Crystal	Symmetry	Case	Method	Remark	Calculated band-gap energy [eV]	expt.
hafnium vanadium niobium nitride (HfVNb2N4)	Pmm2	on the lattice of HfTiNb2N4	optB88-vdW	-	0.00	-
Mn2AsCl	P4mm	-1.2% biaxial strain in the (001) plane	rev-vdW-DF2	-	0.00	-
bismuth aluminum oxide (Bi3AlO6)	R3	+1.5% biaxial strain in the (0001) plane	PBE0@PBE	-	4.07	-
Pt2PdIrSi4	Pm	-	revTPSS	-	0.00	-
Ga3AlN4	P3m1	-	LAK	-	3.01	Al0.25Ga0.75N (alloy): optical gap = 4.2 eV (film, nanostructure, 10 K, approximate absorption edge, waveguide layer in GaN quantum dot heterostructure, photoluminescence excitation)
iron selenide (FeSe)	Fm-3m	at 3 GPa	DFT (PBE)	-	0.00	-
In5P3As2	R3m	-	r²SCAN+D4	-	0.61	In5P3As2 (alloy, F-43m): band gap = 0.93 eV (film, 4 K, photoluminescence)
diamond (C)	-	-	DFT-LDA	-	4.30	band gap = 5.5 eV (diamond, 298 K)
ordered PbS0.5Se0.5	-	free-standing 2D crystal	hybrid DFT (HSE06)	-	1.98	-
PdPb2 intermetallic	I4/mcm	+1% biaxial strain in the (001) plane	DFT (PBEsol)	-	0.00	unstrained PdPb2 (C16, I4/mcm): band gap = 0 eV (a metal, no gap)
InBN2	P3m1	-	PBE0	-	2.65	-
silver copper oxide (AgCuO)	Cmcm	-	PBE0	-	2.74	-
lead tin titanium oxide (Pb2SnTiO6)	R3m	-	DFT-LDA	-	2.54	-
GeBiGaTe4	P2	on the lattice of GeBiSbTe4	DFT-LDA	-	0.00	-
lanthanum chromium germanide (LaCrGe3)	P63/mmc	-	PW91	-	0.00	band gap = 0 eV (hexagonal, metallic, no gap)
A-type Y2O3	-	-2% biaxial strain in the (10-10) plane	HSE06@PBE	-	5.95	unstrained Y2O3 (Ia-3): optical gap = 5.61 eV (polycrystal, Tauc analysis of the UV absorption edge)
AgInBi intermetallic	Imm2	+1% uniaxial strain along [010]	WC	-	0.00	-
potassium lanthanum ruthenium oxide (KLaRu2O6)	P4/mmm	+3.6% shear strain between [110] and [001]	DFT (PBEsol)	-	0.00	-
TlGa3AlAs5	R3m	on the lattice of TlGa3AlP5	SCAN	-	0.20	-
W2MoN3	Immm	on the lattice of Hf2MoN3	DFT (PBEsol)	-	0.00	-
elpasolite Cs2AgSbCl6	-	-	hybrid DFT (HSE06)	-	2.31	-
ordered CdS0.8Se0.2	R3m	-	PBE+D3	-	0.75	-
Ta6AuPd intermetallic	Pm-3	-	DFT (PBEsol)	-	0.00	-
TiPtS2Se2	P2/m	-	hybrid DFT (HSE06)	doubtful: the step to a band edge, which was taken from another method's bands, may not hold here	0.71	-
Ge2SiC	P-6m2	at 2 GPa	PBE0	-	0.00	-
SbCrO3	P4mm	at 6 GPa	DFT (PBE)	-	0.00	-
In3P2As	P3m1	-	PBE+D3	doubtful: the gap is so narrow that the bands may be crossed or inverted	0.03	-
Mg3ZnO4	Cmmm	-	HSE06@PBE	-	5.29	-
IrCoSi2	P21	-1.2% uniaxial strain along [001]	vdW-DF-C09	-	0.00	-
ordered In0.5Ga0.5N	P3m1	-	HSE06@PBE	-	1.15	In0.5Ga0.5N (alloy, wurtzite, P63mc): band gap = 1.75 eV (film, 295 K, optical absorption)
diamond cubic Si	Fd-3m	-	HSE06@PBE	-	1.15	band gap = 1.14 eV (undoped)
NaKGeF6	F-43m	-	GW (G0W0 from PBEsol)	-	10.75	-